Simulation summary

Compound  Symmetry  experiment  Theory  Result
orthorhombic B₄GdRe  Pbam, No. 55  -  DFT-r2SCAN  largest magnetic moment from the spin density integrated over an atomic sphere 6.94 μ_B; energy of the most stable non-altermagnetic spin configuration with respect to the most stable altermagnetic one -2.5 meV per magnetic atom
rhombohedral Al₄FeNi₂  R3̄m, No. 166  -  DFT-r2SCAN  largest magnetic moment from the spin density integrated over an atomic sphere 1.87 μ_B
orthorhombic Al₁₀Mn₂Y  Cmcm, No. 63  -  DFT-r2SCAN  largest magnetic moment from the spin density integrated over an atomic sphere 2.43 μ_B; energy of the most stable non-altermagnetic spin configuration with respect to the most stable altermagnetic one -70 meV per magnetic atom
alpha-iron(III) fluoride  -  ordered moment = 4.45 μB (rhombohedral, for Fe, neutron diffraction)  r²SCAN+U  largest magnetic moment from the spin density integrated over an atomic sphere 4.08 μ_B; average spin splitting in the highest 1 eV of occupied states 0.014 eV; average spin splitting within 1 eV above the conduction band minimum 0.003 eV; energy of the most stable non-altermagnetic spin configuration with respect to the most stable altermagnetic one 41 meV per magnetic atom
ZrMn5Al7  Cm  -  DFT-r2SCAN  largest magnetic moment from the spin density integrated over an atomic sphere 3.03 μ_B
CuSeO3  Pbca  CuSeO3 (monoclinic, P21/c): ordered moment = 0.73 μB (for Cu, 1.5 K, neutron diffraction)  r²SCAN+U  largest magnetic moment from the spin density integrated over an atomic sphere 0.72 μ_B; energy of the most stable non-altermagnetic spin configuration with respect to the most stable altermagnetic one -7.4 meV per magnetic atom
tetragonal GaMoPd₆  P4/mmm, No. 123  -  DFT-r2SCAN  largest magnetic moment from the spin density integrated over an atomic sphere 0.98 μ_B
CsGd2Ag3Te5  Cmcm  -  r²SCAN+rVV10  largest magnetic moment from the spin density integrated over an atomic sphere 7.02 μ_B; energy of the most stable non-altermagnetic spin configuration with respect to the most stable altermagnetic one -1.5 meV per magnetic atom
V3AuC  Pm-3m  -  DFT-r2SCAN  largest magnetic moment from the spin density integrated over an atomic sphere 0.98 μ_B
orthorhombic CuNa₂O₂  Immm, No. 71  -  r²SCAN+U  largest magnetic moment from the spin density integrated over an atomic sphere 0.63 μ_B
monoclinic CsI₄InMn  P2₁/m, No. 11  -  r²SCAN+U+rVV10  largest magnetic moment from the spin density integrated over an atomic sphere 4.48 μ_B
orthorhombic Co₂MgSc₂  Immm, No. 71  -  DFT-r2SCAN  largest magnetic moment from the spin density integrated over an atomic sphere 1.05 μ_B
orthorhombic Ca₃Mn₂O₇  Cmcm, No. 63  -  r²SCAN+U  largest magnetic moment from the spin density integrated over an atomic sphere 2.51 μ_B; energy of the most stable non-altermagnetic spin configuration with respect to the most stable altermagnetic one -0.3 meV per magnetic atom
triclinic O₇P₂V  P1̄, No. 2  -  r²SCAN+U  largest magnetic moment from the spin density integrated over an atomic sphere 0.80 μ_B
tetragonal ordered Hf₀.₅Ti₂.₅In₂  P4/mmm, No. 123  -  DFT-r2SCAN  largest magnetic moment from the spin density integrated over an atomic sphere 1.06 μ_B
Cs2MnP2Se6  P21/c  -  r²SCAN+rVV10  largest magnetic moment from the spin density integrated over an atomic sphere 4.42 μ_B; energy of the most stable non-altermagnetic spin configuration with respect to the most stable altermagnetic one -6.2 meV per magnetic atom
tetragonal Al₄FeSc₂Si₂  I4/mmm, No. 139  -  DFT-r2SCAN  largest magnetic moment from the spin density integrated over an atomic sphere 1.11 μ_B
orthorhombic IrPt₂V  Ama2, No. 40  -  DFT-r2SCAN  largest magnetic moment from the spin density integrated over an atomic sphere 0.83 μ_B; average spin splitting in the highest 1 eV of occupied states 0.049 eV; average spin splitting within 1 eV above the conduction band minimum 0.056 eV; energy of the most stable non-altermagnetic spin configuration with respect to the most stable altermagnetic one 3.9 meV per magnetic atom
Ca2LaUS6  R3  -  r²SCAN+rVV10  largest magnetic moment from the spin density integrated over an atomic sphere 1.20 μ_B
hexagonal FeNiSi  P6̄2m, No. 189  -  DFT-r2SCAN  largest magnetic moment from the spin density integrated over an atomic sphere 2.55 μ_B
HfV2O6  Cm  -  r²SCAN+U  largest magnetic moment from the spin density integrated over an atomic sphere 0.76 μ_B
cubic EuPd₃  Pm3̄m, No. 221  -  DFT-r2SCAN  largest magnetic moment from the spin density integrated over an atomic sphere 6.49 μ_B
Pb2MnSnCl8  P2/m  -  r²SCAN+U+rVV10  largest magnetic moment from the spin density integrated over an atomic sphere 4.50 μ_B
rhombohedral GdNaSe₂  R3̄m, No. 166  -  r²SCAN+rVV10  largest magnetic moment from the spin density integrated over an atomic sphere 6.99 μ_B